Calculations on WMo3Se3S3Te2 (space group Pm) (+3% biaxial strain in the (001) plane) with PBE+D3(BJ) yield a volume of 20.9 Å³ per atom. With MACE-MPA-0 (machine-learned potential), we obtain for MgCd2S2Se (space group P3m1) a volume of 26.5 Å³ per atom. Calculations on the cadmium mercury zinc selenide Cd3HgZn2Se6 (space group P3m1) (+1.5% biaxial strain in the (0001) plane) with PBE yield a volume of 28.2 Å³ per atom. Calculations on O-form phosphorus pentoxide with MACE-MPA-0 (machine-learned potential) yield a volume of 13.8 Å³ per atom. Experimentally, it has a volume of 12.45 Å³/atom (diffraction). With PET-MAD-S 1.6 (machine-learned potential), we obtain for the gallium aluminum nitride Ga3AlN4 (space group Cm) (Cm order with 42% unlike pairs) a volume of 11.1 Å³ per atom. Calculations on MoSeTe (space group P63mc) with r²SCAN+rVV10 yield a volume of 23.0 Å³ per atom. Calculations on Ta4MoS8 (space group P-3m1) (+0.75% uniaxial strain along [0001]) with PBE+D3(BJ) yield a volume of 17.3 Å³ per atom. With PBEsol, we obtain for the lanthanum titanium manganese sulfide La2TiMnS6 (space group Fm-3m) a volume of 19.4 Å³ per atom. With LDA, we obtain for Cu3Au-type MnNi3 a volume of 10.3 Å³ per atom. As measured, it has a volume of 11.60 Å³/atom (diffraction). Calculations on wurtzite MgTe (space group P63mc) (+2.4% uniaxial strain along [0001]) with PBE yield a volume of 34.8 Å³ per atom. In the lab, unstrained MgTe (P63mc) shows a volume of 33.00 Å³/atom (diffraction). With PBE, we obtain for MoRu2Al intermetallic (space group Fm-3m) a volume of 14.4 Å³ per atom. Calculations on the cadmium zinc oxide CdZnO2 (space group Pmn2_1) (Pm order with 50% unlike pairs) with PBEsol yield a volume of 13.8 Å³ per atom. With PBE, we obtain for cesium strontium bromide (CsSrBr3) (space group Pnma) (+2% biaxial strain in the (001) plane) a volume of 43.1 Å³ per atom. Calculations on Si3CGe2 (space group Cm) with PBEsol yield a volume of 17.1 Å³ per atom. Calculations on strontium zirconate (SrZrO3) (space group Cmcm) with PBE yield a volume of 14.2 Å³ per atom. When SrZrO3 (Pnma) is measured, the volume is 13.79 Å³/atom (diffraction). Calculations on the indium aluminum nitride InAlN2 (space group Cm) with r2SCAN yield a volume of 12.8 Å³ per atom. With LDA, we obtain for VGeSi (space group F222) a volume of 13.1 Å³ per atom. Calculations on InTaN2O (space group C2/m) (at 12 GPa) with PBEsol yield a volume of 11.5 Å³ per atom. Calculations on Ga6P5As (space group P3m1) with PET-OMat-S (machine-learned potential) yield a volume of 21.4 Å³ per atom. With PBEsol, we obtain for L12 Ag3Au (space group Pm-3m) a volume of 16.7 Å³ per atom. Calculations on the indium gallium selenide InGaSe2 (space group P-6m2) (-0.8% biaxial strain in the (0001) plane) with PBE+D3(BJ) yield a volume of 26.6 Å³ per atom. Calculations on LiMg14Sn (space group Amm2) with PBEsol yield a volume of 22.2 Å³ per atom. Calculations on the tin tungsten oxide SnWO5 (space group I4mm) (at 6 GPa) with LDA yield a volume of 17.5 Å³ per atom. Calculations on TiAs (space group Fm-3m) (-3% biaxial strain in the (001) plane) with optB88-vdW yield a volume of 16.8 Å³ per atom. With PET-MAD-S 1.6 (machine-learned potential), we obtain for the aluminum gallium nitride Al3GaN4 (space group P3m1) a volume of 10.7 Å³ per atom. With PET-OMAD-S (machine-learned potential), we obtain for CsCl-type LaMg a volume of 30.0 Å³ per atom. Measurements on it find a volume of 31.17 Å³/atom (diffraction). Calculations on Mg3SeTe2 (space group P-3m1) with AM05 yield a volume of 24.4 Å³ per atom. With r2SCAN, we obtain for In6SbAs5 (space group P3m1) (-3% uniaxial strain along [0001]) a volume of 29.2 Å³ per atom. Calculations on BC2N (space group Pmm2) with revPBE yield a volume of 6.0 Å³ per atom. With MACE-MPA-0 (machine-learned potential), we obtain for Pb2MgSSe2 (space group Immm) a volume of 26.4 Å³ per atom. Calculations on germanium nitride (Ge3N4) (space group I-43d) with PET-OMAD-S (machine-learned potential) yield a volume of 11.3 Å³ per atom. With LAK, we obtain for scandium nitride (ScN) (space group P-6m2) a volume of 12.0 Å³ per atom. In experiments on ScN (Fm-3m), the volume is 11.46 Å³/atom (diffraction).